DFT results

Q: What does PBE give for Ti3HfCN3 (space group R3m) (+2% biaxial strain in the (0001) plane)?
A: The calculated bandgap energy is 0.00 eV.

Q: What does GFN1-xTB (tight binding) give for hcp Ru (space group #194) (under 4 GPa pressure) (remark: without LO-TO splitting)?
A: The maximum zone-center phonon frequency (no LO-TO splitting) is 217 1/cm.

Task: estimate the WC result for cubic Pd (space group #225).
Answer: mean atomic volume 14.6 Å³/atom
In experiments on it, the volume is 14.75 Å³/atom (diffraction).

Q: What does rigid-ion Morse (force field) give for cubic BaTiO3 (space group Pm-3m) (+1.5% uniaxial strain along [111])?
A: The strain energy is 2.729 meV atom⁻¹ and the stress along the uniaxial loading direction (positive for tension) is 4.529 GPa.

Q: What does r2SCAN give for trigonal Ir2AgCuAl12 (space group #156) (under 20 GPa pressure)?
A: The mean atomic volume is 13.8 Å³/atom.

Q: What does r²SCAN0 give for orthorhombic InAlAsBi (space group #25) ((100)-plane biaxial strain: -2%)?
A: The calculated minimum direct energy gap is 1.106 eV.

Q: What does PBEsol give for monoclinic ZrNbMoN3 (space group #11) (+2% uniaxial deformation along [001])?
A: The near-Fermi-level density of states (DOS, window half-width ≈ 0.4 eV) is 0.230 states/eV per atom, the strain energy is 5.891 meV atom⁻¹ and the stress along the uniaxial loading direction (positive for tension) is 9.162 GPa.

Task: estimate the MACE-MPA-0 (machine-learned potential) result for InGaN2 (space group R-3m) (at 8 GPa) (remark: without LO-TO splitting).
Answer: maximum zone-center phonon frequency (no LO-TO splitting) 575 1/cm